Calculated properties

1. Ti5NbFe6 (Immm): SevenNet-l3i5 (machine-learned potential) (remark: without LO-TO splitting) highest Γ-point phonon frequency 272 1/cm
2. VFeGa (I4mm, #107): HSEsol wavenumber of the lowest-lying optical phonon at the Brillouin zone centre (negative if imaginary) 179.1 1/cm
3. Zr<sub>3</sub>PdNi<sub>3</sub>As<sub>4</sub> (Pm, #6): DFT (r2SCAN) E<sub>form</sub> -0.88 eV per atom
4. Fe (iron) (Fm-3m, #225), ↑↑↓↓: DFT-PBEsol V/N 10.2 Å³ per atom; vs measured: Fe (Im-3m): volume = 11.76 Å³/atom (298 K, diffraction)
5. Rb<sub>2</sub>CaH<sub>4</sub> (I4/mmm, #139): DFT-PBEsol directionally averaged hole effective mass (harmonic mean) 1.365 m0
6. ZrTe<sub>2</sub>O<sub>6</sub> (P-3m1, #164): SevenNet-l3i5+D3(BJ) (machine-learned potential) V/N 17.3 Å³ per atom
7. WPt<sub>6</sub>Ga (P4/mmm, #123): DFT (r2SCAN) single-crystal elastic constant C33 347.3 GPa, single-crystal elastic constant C44 88.28 GPa, ν<sub>H</sub> 0.352, polycrystalline P-wave velocity 4.389 km s⁻¹, shear sound speed (polycrystalline) 2.098 km s⁻¹, elastic Debye temperature θ<sub>D</sub> 283.4 K
8. C3I3Sb3 (R-3c), at 3 GPa: HSE06+D3 calculated band-gap energy 1.31 eV
9. LaCdPS (R-3m, #166): DFT-PBEsol V/N 24.0 Å³ per atom
10. Na<sub>3</sub>FeAs<sub>2</sub> (Ibam, #72): DFT-PBE cell length a 7.012 angstrom, lattice constant b 13.45 angstrom, lattice constant c 5.914 angstrom
11. ordered MgSn<sub>0.5</sub>Si<sub>0.5</sub>As<sub>2</sub> (I-4, #82): GLLB-SC conduction-band effective mass 0.15 m0
12. Ni<sub>3</sub>P<sub>2</sub> (P-4m2, #115), uniaxial [100] strain of +3%: SevenNet-l3i5 (machine-learned potential) V/N 12.3 Å³ per atom
13. C4Cl4S3 (P-1), -0.75% biaxial strain in the (001) plane: rVV10 E(ε) − E(0) 0.279 meV per atom, mean biaxial stress (tension positive) -0.234 GPa
14. Pd<sub>3</sub>Zn<sub>2</sub>In (P4/mmm, #123): PET-MAD-S 1.6 (machine-learned potential) (remark: without LO-TO splitting) highest Γ-point phonon frequency 190 1/cm
15. Pd<sub>4</sub>Cu<sub>3</sub>Sn<sub>2</sub> (C2/m, #12), (100)-plane biaxial strain: +1%: DFT-PBEsol DOS near E<sub>F</sub> (about ±0.2 eV) 0.284 states/eV per atom, E(ε) − E(0) 2.028 meV per atom, mean biaxial stress (tension positive) 2.266 GPa
16. CaMnSb<sub>2</sub> (P4/nmm, #129), (001)-plane biaxial strain: +3%: AM05+U+SOC calculated band-gap energy 0.00 eV